Computed values

When Nb₂TiPtS₈ (P3m1) (+1.2% biaxial strain in the (0001) plane) is calculated with rVV10, the volume is 20 Å³/atom.
We ran GGA-PBEsol on NiNa₂O₂ (P3̄m1) and found that its volume is 14 Å³/atom. Measurements on NiNa2O2 (Cmc21) find a volume of 11.84 Å³/atom (diffraction).